Relaxed structures from a DFT study of interstitial Ag in HfZrO4 (Cmmm)

They can include metastable forms and reference structures, such as a clean host or a free molecule. Learned potentials proposed many of the starting structures, and made any amorphous part.

A periodic cell (AgHf12O48Zr12, atomic moments summing to 0.8 μB), relaxed in r2SCAN with forces of up to 0.12 eV/Å left:
73
Lattice="6.855 -6.8707 0 -6.855 -6.8707 0 0 0 -9.7154" pbc="T T T"
O -1.369 -10.296 -9.679
O 4.781 -6.852 -9.671
O -2.086 -6.845 -9.704
O -1.356 -3.435 -9.702
O 0.284 -12.453 -8.133
Zr 0.128 -10.214 -8.126
O 3.356 -9.003 -8.118
O -3.442 -8.943 -8.12
O 0.056 -8.147 -8.12
Zr 3.274 -6.937 -8.128
Zr -3.452 -6.831 -8.112
O 0.01 -5.537 -8.087
O -3.447 -4.747 -8.086
O 3.107 -4.703 -8.149
Zr 0.015 -3.452 -8.114
O 0.012 -1.341 -8.12
Ag 5.127 -5.139 -7.233
O 1.36 -10.291 -6.451
Hf 3.437 -10.276 -6.465
O -2.083 -6.86 -6.487
Hf -0.02 -6.879 -6.464
O -1.354 -3.421 -6.488
Hf -3.524 -10.137 -6.448
O -1.346 -9.986 -6.399
O 4.77 -7.162 -6.41
O -4.736 -6.953 -6.447
O 2.059 -6.857 -6.446
O 1.299 -3.33 -6.447
Hf 0.088 -0.151 -6.447
O 0.001 -12.42 -4.907
O -0.009 -5.538 -4.866
O -3.43 -4.743 -4.865
O 3.414 -4.733 -4.903
Zr 0.013 -10.277 -4.846
O 3.371 -8.989 -4.826
O -3.483 -8.946 -4.793
O 0.048 -8.16 -4.824
Zr 3.412 -6.876 -4.845
Zr -3.388 -6.833 -4.837
Zr -0.046 -3.451 -4.838
O 0.043 -1.336 -4.791
O -1.368 -10.326 -3.259
O 4.787 -6.827 -3.259
Hf 0.018 -13.682 -3.24
O 1.323 -10.294 -3.2
Hf 3.389 -10.302 -3.226
O -2.059 -6.854 -3.242
O 2.099 -6.858 -3.207
O -4.761 -6.808 -3.237
Hf 0.03 -6.849 -3.226
O 1.323 -3.474 -3.236
Hf 3.402 -3.467 -3.242
O -1.379 -3.43 -3.244
O -3.435 -8.978 -1.655
O -0.011 -1.299 -1.652
O -0.02 -12.402 -1.603
Zr -0.073 -10.286 -1.609
O 3.471 -8.979 -1.619
O -0.053 -8.171 -1.621
Zr -3.411 -6.881 -1.629
Zr 3.49 -6.864 -1.609
O -0.011 -5.517 -1.618
O -3.429 -4.762 -1.617
O 3.436 -4.751 -1.605
Zr -0.03 -3.399 -1.631
O 1.357 -10.26 -0.064
O 2.057 -6.898 -0.071
Hf -6.837 -6.878 -0.01
O -4.753 -6.913 -0.039
Hf -0.02 -6.83 -0.02
Hf -3.423 -3.451 -0.019
O 1.311 -3.364 -0.043
Hf 3.394 -3.402 -0.011
